{"formula": "KH2OBrCl2", "sg": "Pc", "xc": "PBEsol", "cell volume per atom [Å³/atom]": 24.8}
{"formula": "V-Cr compound VCr3", "sg": "Fm-3m", "xc": "PBEsol", "cell volume per atom [Å³/atom]": 11.5}
{"formula": "ordered In0.375Al0.125Ga0.5As", "sg": "Pm", "xc": "PET-OMAD-S (machine-learned potential)", "cell volume per atom [Å³/atom]": 24.7}
{"formula": "Ti-W compound TiW", "sg": "Cmmm", "xc": "EAM (force field)", "cell volume per atom [Å³/atom]": 16.8}
{"formula": "ordered Cs0.5Rb0.5ReN2F2", "sg": "C2", "xc": "PET-MAD-S 1.6 (machine-learned potential)", "cell volume per atom [Å³/atom]": 18.4}
{"formula": "ordered W0.5Mo0.5", "sg": "P4/mmm", "xc": "PET-OMAD-S (machine-learned potential)", "cell volume per atom [Å³/atom]": 15.5}
{"formula": "lithium bismuth antimonide Li9Bi2Sb", "sg": "Immm", "xc": "PET-OMAD-S+D3(BJ) (machine-learned potential)", "cell volume per atom [Å³/atom]": 16.4}
{"formula": "Hf1 In1 O6 Tl1 Zr1", "sg": "Cm", "xc": "MACE-MPA-0 (machine-learned potential)", "cell volume per atom [Å³/atom]": 20.8}
{"formula": "ordered PdGe0.5Si0.5", "sg": "Pmc21", "xc": "PET-OMAD-S (machine-learned potential)", "cell volume per atom [Å³/atom]": 15.2}
{"formula": "potassium tin lead iodide K8SnPbI12", "sg": "P2/m", "xc": "PET-OMat-S+D3(BJ) (machine-learned potential)", "cell volume per atom [Å³/atom]": 40.3}
{"formula": "indium phosphide InP", "measured": "volume 25.41 Å³/atom (diffraction)", "xc": "PBE+D3(BJ)", "cell volume per atom [Å³/atom]": 25.8}
{"formula": "ordered CdS0.5Se0.5", "sg": "Pmn21", "xc": "LDA", "cell volume per atom [Å³/atom]": 25.9}